formula, space group, case, expt., method, remark, result
tetragonal InGaTe₂, #123, -, -, PET-OMAD-S (machine-learned potential), -, elastic constant C44 16.88 GPa; Poisson's ratio (Hill average) 0.331; longitudinal speed of sound in a polycrystal 3.318 km/s; transverse speed of sound in a polycrystal 1.666 km/s; elastic Debye temperature 185.8 K
monoclinic MgSn₃O₄, #8, -1.2% axial strain in the [001] direction, -, PBE+D3(BJ), -, volume 15.8 Å³/atom
ZrTiS₂Se₂, -, "atomically thin sheet, uniaxial ε = +2% along the shortest lattice translation", -, GGA-PBEsol, -, lattice constant a 3.621 Å; lattice constant b 6.126 Å; mean distance to the nearest neighbour 2.488 Å; height between the outermost atoms 3.022 Å; shortest distance from S to its first shell of neighbours 2.424 Å; longest distance from S to its first shell of neighbours 2.518 Å
monoclinic Mg₂GeO₂Se₂, #8, -3% axial strain in the [010] direction, -, vdW-DF-C09, -, calculated band gap 0.45 eV
La3Ag3Si2Ge, P-6, -0.5% biaxial strain in the (0001) plane, -, r²SCAN, -, lattice constant a 7.349 Å; lattice constant c 4.413 Å; density 6.993 g/cm³; mean distance to the nearest neighbour 2.898 Å; shortest distance from Si to its first shell of neighbours 2.808 Å; longest distance from Si to its first shell of neighbours 3.123 Å
Ti2NbCo2Al3, Pmm2, -2.4% uniaxial strain along [100], -, GGA-PBE, -, volume 14.6 Å³/atom
Co3Ni3GeSi2, Pm, -, -, MACE-MPA-0 (machine-learned potential), -, energy of formation -0.37 eV/atom
monoclinic Ag₂As₂S₃Te₃, #8, in the Ag₂Sb₂S₃Te₃ lattice, -, vdW-DF2, -, density of states within about 0.2 eV of the Fermi level 0.426 states/eV per atom
rhombohedral antimony, #166, -, "volume = 29.96 Å³/atom (4 K, diffraction)", GGA-PBEsol, -, volume 29.8 Å³/atom
trigonal VHfTaC₃, #156, +1% biaxial strain parallel to (0001), -, GGA-PBE, -, strain normal to the (0001) plane -0.609 %
orthorhombic MgZrTiO₅, #38, -, -, GGA-PBEsol, doubtful, mean electron mass 2.83 m_e
perovskite magnesium metagermanate, #62, +0.5% biaxial strain parallel to (001), "unstrained MgGeO3 (ilmenite, R-3): density = 4.97 g/cm³", GGA-PBEsol, -, lattice constant a 5.169 Å; lattice constant b 7.287 Å; lattice constant c 4.946 Å; density 5.167 g/cm³; mean distance to the nearest neighbour 1.931 Å; shortest distance from Mg to its first shell of neighbours 2.036 Å
B4 zinc oxide, -, -, band gap = 3.3 eV (hexagonal), GGA-PBE, -, calculated band gap 0.79 eV
Ta3V3N4, P4mm, -, -, GGA-PBEsol, -, density of states within about 0.2 eV of the Fermi level 0.463 states/eV per atom
trigonal LaBiSc₂O₆, #164, -, -, SevenNet-0 (machine-learned potential), -, energy of formation -2.93 eV/atom
HfTe₂ (hafnium ditelluride), -, atomically thin sheet, -, PET-MAD-S 1.6 (machine-learned potential), -, mean in-plane Young's modulus of the sheet 46.09 N/m